Simulation summary

Q: What does PBEsol+DMFT give for CoFeNi2 (No. 123) (+2% isotropic strain within the (001) plane)?
A: The long-time d-shell moment in the paramagnet (maximum over sites) is 2.431 μ_B and the largest instantaneous d-shell magnetic moment is 2.693 μ_B.

Task: estimate the PBEsol result for MoSe4Sr (No. 88).
Answer: E_f -0.71 eV atom⁻¹

Task: estimate the LDA result for MgCdHgSeTe2 (P1).
Answer: mean atomic volume 31.2 Å³/atom

Q: What does optB88-vdW give for OTa6 (No. 12) (-2.4% isotropic strain within the (001) plane)?
A: The density of states within about 0.2 eV of the Fermi energy is 0.541 states/eV per atom.

Task: estimate the r2SCAN result for MgRh2ZnGa2 (P-3m1).
Answer: mean atomic volume 14.4 Å³/atom

Q: What does PBEsol give for bismuth(III) oxide (Bi2O3) (No. 167) (remark: without LO-TO splitting)?
A: The ω_max(Γ) is 510 cm⁻¹.

Task: estimate the PBEsol result for CsH2LiPd (No. 107).
Answer: mean atomic volume 18.8 Å³/atom

Task: estimate the r2SCAN0 result for SSc2Se2 (No. 71) (+3% biaxial strain in (001), no Poisson relaxation).
Answer: calculated band gap E_g 2.51 eV

Task: estimate the r2SCAN result for PtNi3O6 (R3) (+3% biaxial strain in the (0001) plane).
Answer: magnetization M 0.00 Bohr magnetons per atom

Q: What does PBE0 give for BaGa2SeSTe2 (Ama2) (remark: doubtful: it includes the strain energy of another functional's geometry)?
A: The ΔH_mix relative to BaGa2Se2Te2 (Cccm) and BaGa2S2Te2 (Cccm) is 0.982 meV/atom.

Q: What does r2SCAN give for AlCu2GaO4 (No. 187)?
A: The mean atomic volume is 10.4 Å³/atom.

Experimentally, NO2 (P21/c) has a volume of 13.54 Å³/atom (228 K, diffraction).
Task: estimate the r2SCAN+D4 result for nitrogen dioxide (NO2) (No. 2).
Answer: mean atomic volume 12.9 Å³/atom

Task: estimate the PBEsol result for Br2F4MoRb2 (No. 139) (remark: without LO-TO splitting).
Answer: ω_max(Γ) 579 cm⁻¹

Task: estimate the M06-HF result for Al2Na2PoTe3 (No. 42).
Answer: calculated band gap E_g 6.58 eV

Q: What does HSE12 give for MgScAu2 (P4/mmm) (remark: doubtful: it includes the strain energy of another functional's geometry)?
A: The ΔE (vs. Fm-3m phase) is 21.74 meV/atom.

Q: What does r2SCAN give for Mg3AuZn2 (P4/mmm)?
A: The mean atomic volume is 17.4 Å³/atom.